Computed values

Crystal  Space group  System  Method  Result  observed
NH4Ni(HCO2)3  P63  -  r2SCAN+rVV10  atomic volume 10.2 Å3/atom  -
ZnGa2SiAs4  I-42m  (102) surface  r²SCAN  E_vac − E_VBM 5.22 eV  -
YPd2Al  P63/mmc  -  the RPA on formation and cohesion (on r2SCAN's orbitals)  RPA cohesive energy 4.65 eV atom⁻¹; ΔE_f^RPA -0.99 eV atom⁻¹  -
berlinite (AlPO4)  -  -  r²SCAN  E_form -2.86 eV atom⁻¹  formation enthalpy -1734 kJ/mol (298.15 K, HF solution calorimetry of Juza et al.)
Fe5Al6  I4/mmm  -  r²SCAN  mass per unit volume 5.40 g/cm^3; formation energy with respect to competing phases 53 meV atom⁻¹; energy of cohesion 4.28 eV atom⁻¹; density of states at the Fermi energy 0.36 per eV per atom  -
Ru3IrO8  Immm  -  r²SCAN  bulk modulus B 265 GPa  -
Zr2MoO6  C2/m  -  r²SCAN  mass per unit volume 6.11 g/cm^3; formation energy with respect to competing phases 114 meV atom⁻¹; energy of cohesion 6.87 eV atom⁻¹  -
HfWO4  C2/m  (20-1) surface  r²SCAN  E_vac − E_VBM 4.80 eV  -